DFT results

Q: What does DFT (r2SCAN) give for Rb₂MgSiO₄ in I4̄?
A: The E_f is -2.64 eV atom⁻¹.

Q: What does rev-vdW-DF2 give for L-SbOF in Pnma?
A: The E_f is -1.86 eV atom⁻¹.

Q: What does DFT (r2SCAN) give for Mo₂ReTc in P4₂/mmc?
A: The E_f is 0.04 eV atom⁻¹.

Q: What does DFT-PBEsol give for Au₄TlPbSb₂ in Pm?
A: The E_f is -0.02 eV atom⁻¹.

Task: estimate the DFT (r2SCAN) result for Mg3N2 in R-3c.
Answer: E_f -0.87 eV atom⁻¹
Measurements on Mg3N2 (cubic, Ia-3) find a formation enthalpy of -461 kJ/mol.

Q: What does DFT (r2SCAN) give for SrMg₂Pd₂ in I4/mmm?
A: The E_f is -0.58 eV atom⁻¹.

Q: What does DFT (r2SCAN) give for Cs₂AgSnCl₅ in Ima2?
A: The E_f is -1.55 eV atom⁻¹.

Task: estimate the DFT (r2SCAN) result for HgGaF₄ in P2/m.
Answer: E_f -2.36 eV atom⁻¹

Q: What does r2SCAN+rVV10 give for BiTeCl (bismuth tellurium chloride) in P2₁/m?
A: The E_f is -0.68 eV atom⁻¹.
When BiTeCl (P63mc) is measured, the formation enthalpy is -165.2 kJ/mol, or -0.5709 eV/atom (298 K, from decomposition vapour pressure data).

Task: estimate the DFT-PBE result for Sc₃ZnC₄ in Immm.
Answer: E_f -0.34 eV atom⁻¹

Task: estimate the DFT-PBEsol result for AuSn₂Sb₇ in R3m.
Answer: E_f -0.01 eV atom⁻¹

Q: What does DFT (r2SCAN) give for Nb₆RhAu in Pm3̄?
A: The E_f is -0.22 eV atom⁻¹.

Q: What does hybrid DFT (HSE06) give for Pb₂MgTeO₆ in R3̄?
A: The E_f is -1.42 eV atom⁻¹.

Q: What does DFT (r2SCAN) give for BaHAsO3 in P21/m?
A: The E_f is -1.96 eV atom⁻¹.

Q: What does r2SCAN+rVV10 give for BaBi in Pm3̄m?
A: The E_f is -0.95 eV atom⁻¹.

Task: estimate the r2SCAN+rVV10 result for KBiF₆ (potassium hexafluorobismuthate(V)) in Pmn2₁.
Answer: E_f -2.40 eV atom⁻¹

Task: estimate the DFT (r2SCAN) result for V2WOs in Fm-3m.
Answer: E_f -0.30 eV atom⁻¹

Q: What does DFT-PBEsol give for Tl₅Te₂Br in I4/mcm?
A: The E_f is -0.38 eV atom⁻¹.
Measurements on Tl5Te2Br (I4/mcm) find a formation enthalpy of -344.5 kJ/mol (298 K, EMF).

Task: estimate the r2SCAN+rVV10 result for Ba2NI in R3m.
Answer: E_f -1.31 eV atom⁻¹

Q: What does r2SCAN+rVV10 give for CsRbPt in P6₃/mmc?
A: The E_f is -0.02 eV atom⁻¹.

Task: estimate the HSE06+D3 result for NOCl (Tilden's reagent) in Pnma.
Answer: E_f 0.04 eV atom⁻¹

Q: What does r2SCAN+rVV10 give for MgZnSi₂O₆ in R3̄?
A: The E_f is -2.73 eV atom⁻¹.

Task: estimate the DFT (r2SCAN) result for ScRhBi in F4̄3m.
Answer: E_f -0.79 eV atom⁻¹

Task: estimate the DFT (r2SCAN) result for WMo₂Te₂O₁₅ in P1 (NM calculation).
Answer: E_f -1.61 eV atom⁻¹